Computed values

crystal	symmetry	case	theory	remark	result	measured
Sr₂HfPtO₆	C2/m, #12	neutral interstitial Pt, simulation box of 30 atoms	DD-RSH-CAM	-	computed max. energy gap near E_F 3.043 eV; computed HOMO-LUMO gap 3.043 eV	-
mcbirneyite (copper(II) orthovanadate)	-	Sn dopant on a vanadium site, 1/4 substitution	GW (G₀W₀@r²SCAN)	doubtful	computed max. energy gap near E_F 1.208 eV	undoped Cu3V2O8 (P-1): band gap 2.18 eV (powder, diffuse reflectance)
CuAlSnSe₄	I-4, #82	Bi dopant on a Sn site, 1/5 substitution	DD-RSH-CAM	-	computed max. energy gap near E_F 0.992 eV; computed HOMO-LUMO gap 0.718 eV; total spin magnetic moment of the cell 1 Bohr magnetons; largest atomic spin magnetic moment 0.137 Bohr magnetons	undoped CuAlSnSe4 (tetragonal): band gap 1.9 eV
AsS₂	-	atomically thin sheet	HISS	-	computed max. energy gap near E_F 3.014 eV; computed HOMO-LUMO gap 3.014 eV	-
distrontium stannate (Sr₂SnO₄)	Cmce, #64	Br dopant on an O site (4-fold site), 1/16 substitution	vdW-DF-C09	-	computed max. energy gap near E_F 1.684 eV; computed HOMO-LUMO gap 0.000 eV	undoped Sr2SnO4 (Cmce): optical gap 4.6 eV (roughly, at an unstated temperature, by optical absorption)
calcite-type FeBO3	R-3c	-	GW (G₀W₀@r²SCAN)	-	computed max. energy gap near E_F 3.494 eV; computed HOMO-LUMO gap 3.494 eV	-
high-temperature hexagonal barium aluminum oxide	-	-	HSE	-	computed max. energy gap near E_F 5.618 eV; computed HOMO-LUMO gap 5.618 eV	BaAl2O4 (P63): band gap 5.8 eV (approximate)
In₄AlN₅	Cm, #8	neutral vacant N site (site 4 of 5), simulation box of 30 atoms	HSE	-	computed max. energy gap near E_F 1.923 eV; computed HOMO-LUMO gap 0.000 eV	-
Hg₄ZnSeTe₄	I-4, #82	neutral interstitial Te, simulation box of 30 atoms	r²SCAN	-	computed max. energy gap near E_F 0.334 eV; computed HOMO-LUMO gap 0.334 eV	-
Mg₃GaAlN₄	Cc, #9	-	HSE	-	computed max. energy gap near E_F 3.353 eV; computed HOMO-LUMO gap 3.353 eV	-
NaScBi2O6	R3	Sb substituting for Bi (site 1 of 2), 1 in 8	DSH	-	computed max. energy gap near E_F 2.440 eV; computed HOMO-LUMO gap 2.440 eV	-
EuCl2	Pnma	neutral Cl vacancy (3-fold site), 24-atom cell	HSE	doubtful	computed max. energy gap near E_F 1.622 eV	-
RbSb	P212121	Bi substituting for Sb (7-fold site), 1 in 16	HSE	-	computed max. energy gap near E_F 1.071 eV; computed HOMO-LUMO gap 1.071 eV	undoped RbSb (P212121): band gap 0.88 eV
Mg₂Zn₅S₇	R3m, #160	neutral vacant Zn site (site 1 of 5), simulation box of 42 atoms	r²SCAN+D4	-	computed max. energy gap near E_F 2.484 eV; computed HOMO-LUMO gap 0.000 eV	-
Mg₄Al₂Ta₂SeN₇	P1, #1	long dopant–dopant distance	GW (G₀W₀@r²SCAN)	-	computed max. energy gap near E_F 2.597 eV; computed HOMO-LUMO gap 1.316 eV	-
CdHg₆ZnSe₈	P-42m, #111	-	HISS	-	computed max. energy gap near E_F 0.617 eV; computed HOMO-LUMO gap 0.617 eV	-